First-principles data

LaVO4 [P21/c] was studied in r²SCAN0, where its volume equals 13.7 Å³/atom. Experimentally, LaVO4 (P21/c) has a volume of 13.90 Å³/atom (293 K, diffraction).
rhenium tetraboride [P63/mmc, No. 194] was studied in MS2, where its volume equals 7.9 Å³/atom.
diopside (CaMgSi2O6) [C2/c] was studied in DFT-PBE, where its volume equals 11.4 Å³/atom. Experimentally, it has a volume of 10.93 Å³/atom (10 K, diffraction).
Bi2CdS4 [C2/m] was studied in DFT (LDA), where its volume equals 23.1 Å³/atom.
Within DFT (LDA), scheelite lithium gadolinium fluoride is found to have a volume of 11.7 Å³/atom.
Ti2Ag [I4/mmm] was studied in DFT-PBEsol, where its volume equals 16.6 Å³/atom.
rutile tin dioxide was studied in hybrid DFT (HSE06), where its volume equals 12.0 Å³/atom. In the lab, it shows a volume of 11.91 Å³/atom (diffraction).
pyrite-type ruthenium disulfide was studied in RPBE, where its volume equals 15.3 Å³/atom. Measurements on it find a volume of 14.72 Å³/atom (diffraction).